DFT results

Compound, Space group, System, measured, Functional, Remark, Result
MgZr3Al3, P-6m2, -, -, DFT (r2SCAN), -, shear modulus 66 GPa; Young's modulus 162 GPa
BaLaAlHfO₆, F-43m, -, -, DFT (r2SCAN), -, energy of formation -3.56 eV per atom
Mg₁₅Ti₁₆RuO₄₈, R3, -, -, DFT (r2SCAN), -, shear modulus 93 GPa; Young's modulus 237 GPa
Sr₂Ta₂O₇, Cmc2₁, -, volume 13.84 Å³/atom (diffraction), r2SCAN+rVV10, -, volume 13.8 Å³ per atom
RbF, P6₃/mmc, Ba(Rb), -, a hydrogen-like model (on r2SCAN+rVV10's band mass), a hydrogen-like estimate, "dopant donor level below the conduction-band bottom, by HSE06 0.21 eV; defect's deepest level by HSE06, from the nearer band edge 0.21 eV"
Zn₂Al₂Se₅, P2₁, -, -, HSEsol, -, volume 23.4 Å³ per atom
cristobalite-type BAsO4, I-4, -, -, r2SCAN+rVV10, -, mean electron mass 0.65 electron masses
LaSi2, P6/mmm, (10-11) surface, -, DFT (r2SCAN), -, surface energy 0.70 J/m²
FeCoSb, F-43m, -, -, DFT (r2SCAN), -, bulk modulus 145 GPa
Th₂MoN₃(001), Immm, -, -, DFT (r2SCAN), -, surface energy 1.52 J/m²
Hf3AuGa, Pmn21, -, -, DFT (r2SCAN), -, volume 19.6 Å³ per atom
Mn₃Pd₆Pb, P4/mmm, -, -, DFT (r2SCAN), -, volume 15.6 Å³ per atom
wurtzite Ge₀.₅Si₀.₅(11-20), -, -, -, r2SCAN+rVV10, -, surface energy 1.37 J/m²
B2 MgAg, -, -, -, DFT (r2SCAN), -, net moment 0.00 μB per atom
K₃Na₃AlO₄F, P6₃mc, -, -, DFT (r2SCAN), -, energy of formation -2.02 eV per atom
TeO3, Cmcm, -, TeO3 (R-3c): volume 11.35 Å³/atom (diffraction), hybrid DFT (HSE06), -, volume 13.3 Å³ per atom